Q: What does DFT (r2SCAN) give for Ca3Ir4Ge4 (space group I-43m, no. 217)?
A: The average volume per atom is 19.8 Å³/atom.

In experiments on Li2CoCl4 (Cmmm), the ordered moment is 2.1 μB (for Co, 1.5 K, zero-field neutron powder diffraction) and the saturation moment per atom is 0.34 μB (powder, in a saturating field, 2.5 K, SQUID magnetisation at 70 kOe).
Task: estimate the r2SCAN+U result for Li2CoCl4 (space group Fd-3m, no. 227).
Answer: maximum local moment m_max 2.61 μ_B, magnetic polarization J 0.00 T and energy of the lowest non-ferromagnetic order relative to the ferromagnetic state -2 meV per magnetic atom

Task: estimate the DFT (r2SCAN) result for Ni2Be5 (space group P6/mmm, no. 191).
Answer: ΔHf -0.19 eV/atom

Q: What does DFT (r2SCAN) give for Mn3Ni2Si (space group Fd-3m, no. 227) (remark: the magnetic order is undecided)?
A: The maximum local moment m_max is 3.75 μ_B, the magnetic polarization J is 0.65 T, the abs(P(EF)) is 15 % and the energy of the lowest non-ferromagnetic order relative to the ferromagnetic state is -1 meV per magnetic atom.

Experimentally, SrCa(CO3)2 (Pmc21) has a volume of 12.24 Å³/atom (diffraction).
Q: What does DFT (r2SCAN) give for SrCa(CO3)2 (space group P2_1/c, no. 14)?
A: The average volume per atom is 13.3 Å³/atom.

Task: estimate the DFT (r2SCAN) result for BaSrTi2Se6 (space group C2, no. 5).
Answer: average volume per atom 26.0 Å³/atom

Task: estimate the DFT (r2SCAN) result for K2Cr4O13 (space group C2, no. 5).
Answer: net spin moment 0.00 Bohr magnetons per atom

Task: estimate the DFT (PBE) result for La5As2Te (space group I4/mcm, no. 140).
Answer: ρ 6.76 g/cc, atomisation energy per atom 4.81 eV/atom and density of states at the Fermi level 1.24 per eV per atom